Task: estimate the r²SCAN+rVV10 result for SnSr10RbSb9 (Cc).
Answer: mass density 4.98 g/cc, energy relative to competing phases -2 meV/atom and cohesion energy 3.47 eV atom⁻¹

Task: estimate the r2SCAN meta-GGA result for Ti2GdNaO6 (Cmcm).
Answer: volume per atom 11.1 Å³/atom

Task: estimate the r2SCAN meta-GGA result for the (10-14) surface of ScGa(BO3)2 (R-3).
Answer: γ_surf 0.91 J m⁻²

Q: What does Boltzmann equation in r²SCAN give for behierite (tantalum borate) (temperature: 300)?
A: The average lattice thermal conductivity at 300 K from the Boltzmann transport equation with r2SCAN is 46.09 W/(m K), the 300 K lattice thermal conductivity (LTC) in the lowest-κ direction from r2SCAN Boltzmann transport calculations is 43.14 W/(m K), the κph anisotropy ratio (max/min, 300 K, r2SCAN-BTE) is 1.21, the r2SCAN Boltzmann-equation mean phonon linewidth relative to frequency at 300 K is 0.65 % and the relative coherence contribution to the lattice thermal conductivity at 300 K (BTE, r2SCAN) is 1.00 %.

Q: What does r2SCAN meta-GGA give for Ga2Ni2CoGe (Amm2)?
A: The mass density is 7.83 g/cc, the cohesion energy is 4.23 eV atom⁻¹ and the total DOS at the Fermi energy is 0.311 per eV per atom.

In experiments on ScAlO3 (Pnma), the linear thermal expansion coefficient is 9 10⁻⁶/K (283 to 1373 K, high-temperature X-ray powder diffraction).
Q: What does r2SCAN meta-GGA give for ScAlO3 (C2/m)?
A: The mean linear thermal expansion coefficient at 300 K within the full quasi-harmonic approximation (r2SCAN) is 4.5 ppm/°C and the absolute ratio of negative- to positive-Grüneisen mode contributions to thermal expansion at 300 K, calculated with r²SCAN is 2 %.

Q: What does r2SCAN meta-GGA give for ordered BeSn0.5Ge0.5P2 (P-4m2)?
A: The magnetic moment is 0.00 μ_B/atom.

Q: What does r²SCAN+U give for Cr11Au3O18 (P-1)?
A: The magnetic moment is 0.00 μ_B/atom.

Q: What does r²SCAN+rVV10 give for ordered OsTe0.75Se1.25 (R3)?
A: The magnetic moment is 0.00 μ_B/atom.

Q: What does r²SCAN+rVV10 give for ordered InAs0.125P0.875 (F-43m)?
A: The volume per atom is 25.8 Å³/atom.

Q: What does r²SCAN+rVV10 give for B3ON2F (Pmmn)?
A: The volume per atom is 9.8 Å³/atom.

Task: estimate the phonons at Γ and the response to a field (r²SCAN) result for GaAgTeS (Cc) (temperature: 900, bands: hse06, carriers: electrons, doping: 19).
Answer: static dielectric constant used in AMSET 11.0 and effective POP energy 28 meV

Task: estimate the r2SCAN meta-GGA result for CeThON2 (P3m1).
Answer: mass density 8.95 g/cc, energy relative to competing phases 43 meV/atom and cohesion energy 6.85 eV atom⁻¹

Q: What does r2SCAN meta-GGA give for a (001)-oriented surface of WDy2O6 (C2/c)?
A: The γ_surf is 1.18 J m⁻².

As measured, BAs (zincblende, F-43m) has a band gap of 1.82 eV.
Task: estimate the HSE06 hybrid DFT result for wurtzite BAs (P63mc).
Answer: calculated bandgap 1.76 eV

Task: estimate the r2SCAN meta-GGA result for CdZnSn2GeTe5 (R3m).
Answer: ΔHf -0.31 eV atom⁻¹

Q: What does r2SCAN meta-GGA give for LaCa2N2 (P-3m1) (spin-orbit: if heavy)?
A: The ρ(300 K) for 8 nm × 8 nm wire (r2SCAN, SOC-corrected where applicable) is 37.1 uOhm cm.

Task: estimate the r2SCAN meta-GGA result for Re3CN (R-3m).
Answer: incompressibility 414 GPa

Q: What does r²SCAN+rVV10 give for a (01-15)-oriented surface of InAuO2 (R-3m)?
A: The γ_surf is 1.22 J m⁻².

Q: What does Boltzmann equation in r²SCAN give for AlGa2N3 (P3m1) (temperature: 300)?
A: The r2SCAN direction-averaged lattice thermal conductivity κL at 300 K is 121.2 W/(m K), the 300 K lattice thermal conductivity (LTC) in the lowest-κ direction from r2SCAN Boltzmann transport calculations is 72.48 W/(m K), the κph anisotropy ratio (max/min, 300 K, r2SCAN-BTE) is 2.01 and the r2SCAN Boltzmann-equation mean phonon linewidth relative to frequency at 300 K is 0.20 %.

Q: What does r2SCAN meta-GGA give for GaBeNS (Pca2_1)?
A: The ΔHf is -0.93 eV atom⁻¹.

Task: estimate the HSE06 hybrid DFT result for Au6Sn7Si3P12 (C2).
Answer: calculated direct band gap 0.53 eV

Q: What does r²SCAN+rVV10 give for InSbSe (P3m1)?
A: The ΔHf is -0.41 eV atom⁻¹.

Task: estimate the r2SCAN meta-GGA result for Sn3Fe2Sb (Fmm2).
Answer: calculated bandgap 0.00 eV